DFT results

TlUF6 in R-3, #148 by r2SCAN meta-GGA (remark: doubtful; without LO-TO splitting) -> top zone-centre optical mode 590 cm^-1
TiCr2AlC2 in P6_3/mmc, #194, +2% uniaxial strain along [0001], other dimensions held by HSE06 hybrid DFT -> DOS within ~0.4 eV of EF 0.252 states/eV per atom, electron spin polarization in an energy window around EF 11.29 %, largest on-site spin moment 2.186 μ_B
TaW6Ru in P4/mmm, #123 by DFT (PBEsol) -> volume 15.6 Å³ per atom
Pb4HgSe2Te3 in I4mm, #107 by r2SCAN+rVV10 -> volume 31.0 Å³ per atom
W2MoSe3STe2 in P1, Cm order with 17% unlike pairs by M06-SX (remark: doubtful: it includes the strain energy of another functional's geometry) -> ΔE relative to the Cm ordered structure (42% unlike pairs) -8.105 meV atom⁻¹
SiSe2 in P-3m1 by r2SCAN+D3(BJ) -> volume 21.5 Å³ per atom; vs experiment: SiSe2 (Ibam): volume 28.25 Å³/atom (diffraction)
TaIr3 in Pmmn, #59 by WC -> DOS within ~0.4 eV of EF 0.608 states/eV per atom
TiNb5Ge3 in R3, #146 by PET-OMat-S (machine-learned potential) (remark: without LO-TO splitting) -> top zone-centre optical mode 279 cm^-1